Formula; Space group; Case; expt.; Functional; V/N [Å3/atom]
Hf2Nb3RuN6; Amm2; -; -; SevenNet-0 (machine-learned potential); 11.1
Al2B3As3Sb2; Imm2, No. 44; +1% uniaxial strain along [010]; -; r²SCAN; 19.3
rock-salt PbSe; Fm-3m; at 2 GPa; PbSe (Fm-3m) at ambient pressure: volume = 28.67 Å³/atom (298 K, diffraction); r²SCAN; 28.5
BaHfP2; P4/nmm, No. 129; -; -; PET-OMat-S (machine-learned potential); 28.6